Formula & Symmetry & Case & Method & Remark & Result & observed \\
\hline
monoclinic KCuBi$_2$S$_4$ & P2$_1$ & Ca$_{\mathrm{K}}$ defect, 1/4 substitution & PBEsol & - & calculated widest gap near the Fermi level 0.510 eV; calculated gap between filled and empty levels 0.000 eV & - \\
Cu2ZnI4 & P-42m & - & GFN1-xTB (tight binding) & - & calculated widest gap near the Fermi level 2.333 eV; calculated gap between filled and empty levels 2.333 eV & Cu2ZnI4 (I-42m): band gap = 3.1 eV (film, optical absorption) \\
SrY2O4 & Fd-3m & Lu substituting for Y, 1 in 8 & PBEsol & - & calculated widest gap near the Fermi level 3.620 eV; calculated gap between filled and empty levels 3.620 eV & undoped SrY2O4 (Pnma): band gap = 6.1 eV (vacuum-ultraviolet reflectance) \\
triclinic ordered Ga$_{0.75}$Al$_{0.25}$As$_{0.25}$Sb$_{0.75}$ & P1 & - & HSE06 & - & calculated widest gap near the Fermi level 0.491 eV; calculated gap between filled and empty levels 0.491 eV & - \\
InGa2AlP4 & I-4 & - & optPBE-vdW & - & calculated widest gap near the Fermi level 1.747 eV; calculated gap between filled and empty levels 1.747 eV & - \\
tetragonal TlCuSe & P4/nmm & F$_{\mathrm{i}}^{0}$ defect, supercell of 24 atoms & vdW-DF2 & - & calculated widest gap near the Fermi level 0.294 eV; calculated gap between filled and empty levels 0.000 eV & TlCuSe (P4/nmm): band gap = 0.56 eV (polycrystal, doped, Arrhenius fit of Hall carrier density) \\
monoclinic Al$_3$B$_3$P$_4$As$_2$ & Cm & V$_{\mathrm{As}}^{0}$ defect (4-fold site), supercell of 48 atoms & HISS & - & calculated widest gap near the Fermi level 1.265 eV; calculated gap between filled and empty levels 1.265 eV; net spin moment of the cell 1 μB; largest spin moment on one atom 0.327 μB & - \\
perovskite YTiO$_3$ & Pnma & Sc$_{\mathrm{Y}}$ defect, 1/8 substitution & r2SCAN & - & calculated widest gap near the Fermi level 3.184 eV; calculated gap between filled and empty levels 0.087 eV & undoped YTiO3 (Pnma): band gap = 0.6 eV (single crystal, 4 K, absorption onset) \\
PbCdSe2 & R3m & - & rVV10 & - & calculated widest gap near the Fermi level 0.886 eV; calculated gap between filled and empty levels 0.886 eV & - \\
monoclinic GaAl$_2$Te$_3$ & C2/m & Cd$_{\mathrm{Al}}$ defect (next to 1 Al and 3 Te), 1/12 substitution & HSE06+D3(BJ) & - & calculated widest gap near the Fermi level 1.072 eV; calculated gap between filled and empty levels 0.207 eV; largest spin moment on one atom 0.190 μB & - \\
Al2MoO6 & P42/mnm & Ta substituting for Mo, 1 in 4 & HSE06 & - & calculated widest gap near the Fermi level 2.218 eV; calculated gap between filled and empty levels 0.000 eV & - \\
monoclinic ordered In$_{0.125}$Ga$_{0.875}$P$_{0.75}$As$_{0.25}$ & Cm & Al$_{\mathrm{Ga}}$ defect (site 4 of 7), dopant: Al, 7.14% & B3LYP & doubtful: the cell isn't fully relaxed & calculated widest gap near the Fermi level 1.934 eV; calculated gap between filled and empty levels 1.934 eV & - \\
trigonal Cd$_4$Hg$_2$Se$_3$Te$_3$ & P3m1 & Sb$_{\mathrm{Hg}}$ defect (next to 1 Se and 3 Te), 1/6 substitution & HSE06 & - & calculated widest gap near the Fermi level 0.821 eV; calculated gap between filled and empty levels 0.000 eV & - \\
orthorhombic ordered Cs$_{0.5}$Li$_{0.5}$I & Immm & V$_{\mathrm{Cs}}^{0}$ defect, supercell of 32 atoms & HSE06 & doubtful: the moment doesn't fit the electron count, so bands are partly filled on this k-mesh & calculated widest gap near the Fermi level 4.425 eV; calculated gap between filled and empty levels 0.000 eV; net spin moment of the cell 0.628 μB; largest spin moment on one atom 0.008 μB & - \\
orthorhombic strontium zirconium selenide (SrZrSe$_3$) & Pnma & - & r2SCAN+D3(BJ) & - & calculated widest gap near the Fermi level 0.482 eV; calculated gap between filled and empty levels 0.482 eV & - \\
rhombohedral Al2 Bi1 Fe1 O6 & R3, no. 146 & neutral v$_{O}$ (4-fold site), simulation box of 40 atoms & DD-RSH-CAM & not the ground state; doubtful & calculated widest gap near the Fermi level 1.963 eV & - \\
trigonal Sn$_3$Ge$_2$Si$_7$ & P3m1 & - & HSE06 & - & calculated widest gap near the Fermi level 0.708 eV; calculated gap between filled and empty levels 0.708 eV & - \\
orthorhombic ordered Mg$_{1.5}$Zn$_{0.5}$SnO$_4$ & Imm2 & V$_{\mathrm{Sn}}^{0}$ defect, supercell of 28 atoms & LC-ωPBE & doubtful: the run may have ended in a false, metastable or unconverged electronic or spin state & calculated widest gap near the Fermi level 1.280 eV; calculated gap between filled and empty levels 0.000 eV & - \\
tetragonal Cs$_2$HfBrI$_5$ & I4mm & I$_{\mathrm{Hf}}^{0}$ defect, supercell of 36 atoms & HSE06 & doubtful & calculated widest gap near the Fermi level 1.028 eV & - \\
triclinic CuPtF$_6$ & P$\bar{1}$ & Cr$_{\mathrm{Cu}}$ defect (site 1 of 2), 1/6 substitution & PBEsol & - & calculated widest gap near the Fermi level 0.927 eV; calculated gap between filled and empty levels 0.000 eV & - \\
trigonal TiSnS$_4$ & P$\bar{3}$m1 & - & HSE06+D3(BJ) & - & calculated widest gap near the Fermi level 1.112 eV; calculated gap between filled and empty levels 1.112 eV & - \\
tetragonal Ga$_2$Al$_2$B$_3$As$_7$ & I$\bar{4}$m2 & S$_{\mathrm{As}}$ defect (site 1 of 4), dopant: S, 7.14% & LDA & - & calculated widest gap near the Fermi level 0.420 eV; calculated gap between filled and empty levels 0.000 eV & - \\
triclinic ordered VPtS$_{1.5}$Se$_{2.5}$ & P1 & Cr$_{\mathrm{V}}$ defect (next to 3 S and 3 Se), 1/4 substitution & B1WC & doubtful & calculated widest gap near the Fermi level 0.701 eV; calculated gap between filled and empty levels 0.701 eV & - \\
TlGaO2 & Ima2 & - & r2SCAN & - & calculated widest gap near the Fermi level 2.756 eV; calculated gap between filled and empty levels 2.756 eV & - \\
trigonal BaIrSbO$_6$ & P312 & H$_{\mathrm{i}}^{0}$ defect, supercell of 27 atoms & r2SCAN & - & calculated widest gap near the Fermi level 1.627 eV; calculated gap between filled and empty levels 0.091 eV & - \\
monoclinic In$_4$Ga$_2$P$_5$As & Pm & - & HSE06 & - & calculated widest gap near the Fermi level 1.313 eV; calculated gap between filled and empty levels 1.313 eV & - \\
monoclinic HgZn$_2$SSe$_2$ & Pm & V$_{\mathrm{Zn}}^{0}$ defect (site 1 of 4), supercell of 24 atoms & HSE06 & - & calculated widest gap near the Fermi level 1.452 eV; calculated gap between filled and empty levels 0.000 eV & - \\
CaZnPH & P63mc & - & r2SCANh & - & calculated widest gap near the Fermi level 1.710 eV; calculated gap between filled and empty levels 1.710 eV & - \\
monoclinic BSF & P2$_1$/m & - & optB86b-vdW+SOC & - & calculated widest gap near the Fermi level 3.024 eV; calculated gap between filled and empty levels 3.024 eV & - \\
tetragonal ordered Ge$_{0.125}$Si$_{0.875}$ & I$\bar{4}$2m & - & LDA & - & calculated widest gap near the Fermi level 0.485 eV; calculated gap between filled and empty levels 0.485 eV & - \\
monoclinic ordered AlAs$_{0.375}$Sb$_{0.625}$ & Pm & P$_{\mathrm{Sb}}$ defect (site 2 of 4), 1/20 substitution & N12-SX & - & calculated widest gap near the Fermi level 1.462 eV; calculated gap between filled and empty levels 1.462 eV & - \\
monoclinic BaAs$_2$ & Pc & Sb$_{\mathrm{As}}$ defect (site 4 of 6), 1/24 substitution & HSE06 & - & calculated widest gap near the Fermi level 0.903 eV; calculated gap between filled and empty levels 0.903 eV & - \\